{"compound": "2H-CuScO2", "space_group": "No. 194", "method": "HSE06", "calculated min. direct gap [eV]": 3.77, "volumetric mass density [g/cc]": 4.56, "signed distance to the hull of all other phases (positive above) [meV atom⁻¹]": -14, "measured": "CuScO2 (3-layer polytype, R-3m): optical gap = 3.88 eV (powder, UV-vis absorption spectra)"}
{"compound": "LaSbO3", "space_group": "No. 14", "method": "r2SCAN", "net magnetization [Bohr magnetons per atom]": 0.00}
{"compound": "MnF3", "space_group": "No. 14", "method": "r2SCAN+U", "volumetric mass density [g/cc]": 3.58, "measured": "MnF3 (triclinic, distorted rhombohedral, P-1): density = 3.66 g/cm³ (powder, X-ray diffraction)"}
{"compound": "ScNiAl4Si2", "space_group": "No. 166", "method": "r2SCAN", "formation energy from the elements [eV per atom]": -0.43}